Crystal; Space group; Case; observed; Method; Remark; Maximum zone-center phonon frequency (no LO-TO splitting) [1/cm]
Ag₂CdGeS₂Se₂; Fmm2; -; -; PBEsol; without LO-TO splitting; 339
1T-TiS₂; -; uniaxially strained by +2% along [112̄0], zero transverse strain; -; GFN1-xTB (tight binding); "doubtful: it relaxed to a cell whose proportions differ from the given one's by over 8%; without LO-TO splitting"; 307
MoSi5Sn6; P3m1; -; -; r²SCAN; without LO-TO splitting; 344
WIr₅ intermetallic; Cmmm; -; -; r²SCAN; without LO-TO splitting; 214
In₃Al₂P₂Sb₃; R3m; uniaxial [11̄00] strain of -1.5%; -; PET-OMat-S (machine-learned potential); without LO-TO splitting; 398
M-YTaO₄; C2/c; at a pressure of 4.5 GPa; YTaO4 (C2/c) at ambient pressure: highest zone-centre phonon 825 cm⁻¹ (powder, Raman at room temperature); r²SCAN; without LO-TO splitting; 833
Li4NI; P4/nmm; -; -; HSE06+D3; without LO-TO splitting; 750
Nb₃Co₄Zn intermetallic; R3̄m; -; -; MACE-MPA-0 (machine-learned potential); without LO-TO splitting; 230